When InP (F-43m) is measured, the volume is 25.27 Å³/atom (diffraction). We ran PET-OMat-S (machine-learned potential) on rock-salt indium(III) phosphide and found that its mean atomic volume is 21.2 Å3/atom.
When monoclinic ordered Ga0.4Al0.6P0.4As0.6 (Cm, no. 8) is calculated with PET-OMat-S (machine-learned potential), the mean atomic volume is 22.5 Å3/atom.
When TiSnSe (P3m1) is calculated with DFT-PBEsol, the mean atomic volume is 20.3 Å3/atom.
We ran DFT-PBE on HfTiO4 (P21/m) and found that its mean atomic volume is 11.8 Å3/atom.